hexagonal Al3Cd3Y2 [P-6m2], in the Cd3Y2In3 lattice by DFT (PBEsol) => density of states within about 0.2 eV of the Fermi level 0.595 states/eV per atom
LiCl [Fm-3m], at 3 GPa by rev-vdW-DF2 => volume 15.3 Å³ per atom [experiment: LiCl (Fm-3m) at ambient pressure: volume = 17.00 Å³/atom (diffraction)]
monoclinic Ag2Nb4O11 [C2/m] by DFT (PBEsol) => density 5.512 g/cm³, mean distance to the nearest neighbour 1.892 Å, lattice constant a 15.74 Å, lattice constant b 3.780 Å, lattice constant c 9.469 Å, β of the conventional cell 125.3 °
rhombohedral AgPd2Sn [R3m] by DFT (PBEsol) => density of states within about 0.2 eV of the Fermi level 0.347 states/eV per atom